crystal & space group & case & method & remark & result & experiment \\
\hline
Nb2S3Se & - & atomically thin sheet & LDA & doubtful & work function 6.21 eV & - \\
AlIn2Sb3 & P3m1 & - & RPBE & - & calculated Eg 0.27 eV & - \\
MoTaSSe3 & P3m1 & -1% biaxial strain in the (0001) plane & PBE+D3(BJ) & - & V/N 19.5 Å³/atom & - \\
Hf2NbCN2 & I4mm & - & PBEsol & - & out-of-plane (c-axis) ρλ product 21.46 10⁻¹⁶ Ω m² & - \\
ReMo2NbS8 & P-6m2 & - & PBE+D3(BJ) & - & near-Fermi-level density of states (DOS, window half-width ≈ 0.4 eV) 0.395 states/eV per atom; spin polarisation of the electronic states near the Fermi level 8.98 %; largest single-site spin moment (m_max) 0.357 Bohr magnetons & - \\
Cu5In3O4 & C2 & -2% biaxial strain in the (001) plane & r2SCAN & - & V/N 16.4 Å³/atom & - \\
Zn5Se4Te & Imm2 & - & PET-OMAD-S (machine-learned potential) & - & lowest zone-center optical phonon frequency (negative if imaginary) 46.20 cm-1 & - \\
GaInSe3 & I4/mcm & - & r2SCAN & - & near-Fermi-level density of states (DOS, window half-width ≈ 0.2 eV) 0.332 states/eV per atom & - \\
wurtzite gallium bismuthide & P6_3mc & - & PBEsol & doubtful & near-Fermi-level density of states (DOS, window half-width ≈ 0.2 eV) 0.065 states/eV per atom & - \\
theta-Al2O3 & C2/m & +1.6% biaxial strain in the (001) plane & PBEsol & - & strain-induced change in total energy 5.766 meV atom⁻¹; average in-plane stress (σxx + σyy)/2 (tensile > 0) 6.135 GPa & - \\
Y2GeO5 (yttrium oxyorthogermanate) & C2/c & +0.8% biaxial strain in the (001) plane & PBE & - & longest center-to-vertex distance in the Ge coordination polyhedron 1.801 angstrom; strain perpendicular to the (001) plane -0.843 % & - \\
ZnCdSSe & Pmm2 & +1.6% biaxial strain in the (001) plane, other dimensions held & GLLB-SC & - & calculated Eg^dir 1.770 eV & Cd0.5Zn0.5S0.5Se0.5 (wurtzite, P63mc): band gap = 2.45 eV (film, 300 K, optical transmission) \\
PtSnHf4S12 & - & atomically thin sheet & PBEsol & - & ionization potential (IP) 6.31 eV & - \\
ZrSeTe & - & sheet & HSE06 & - & calculated Eg 0.96 eV & - \\
Ga3In3N4Sb2 & Cm & -3% biaxial strain in the (100) plane & PBEsol & doubtful & strain-induced change in total energy 14.95 meV atom⁻¹ & - \\
VZr3S8 & - & atomically thin sheet & PBEsol & - & magnetic moment 0.08 Bohr magnetons per atom & - \\
Na (sodium) & I4/mmm & - & PET-OMat-S (machine-learned potential) & - & V/N 36.9 Å³/atom & Na (Im-3m): volume = 39.49 Å³/atom (293 K, diffraction) \\
SnCu2Ag & Pm & +0.8% uniaxial strain along [010] & PET-MAD-S 1.6 (machine-learned potential) & - & V/N 15.8 Å³/atom & - \\
InGaAlN3 & P3m1 & +2.4% uniaxial strain along [0001] & PBEsol & - & calculated Eg^dir 0.618 eV & - \\
AlAu & Fd-3m & - & LDA & - & V/N 16.5 Å³/atom & - \\
VAgCaO4 & Cmcm & - & r2SCAN & - & largest single-site spin moment (m_max) 0.000 Bohr magnetons & - \\
Zr2HfGeO8 & Pmm2 & - & HSE06 & - & calculated Eg 2.28 eV & - \\
Al2Ga & I4/mmm & - & LDA & - & mean Fermi speed 13.05 10⁵ m/s & - \\
cubic perovskite SrTaO3 & Pm-3m & - & MACE-MPA-0 (machine-learned potential) & - & B0 183 GPa & - \\